Calculated properties

AsGa2InP2 in I-4m2 | PBEsol | volume: 22.6 Å³ per atom
Al2NP in R3m, 7.5 GPa | r²SCAN | volume: 14.2 Å³ per atom
A15 SiV3 in Pm-3n | PBEsol | volume: 12.6 Å³ per atom [observed: volume 13.30 Å³/atom (diffraction)]
Ba2CuGe6Pt in Amm2 | MACE-MPA-0 (machine-learned potential) | volume: 22.2 Å³ per atom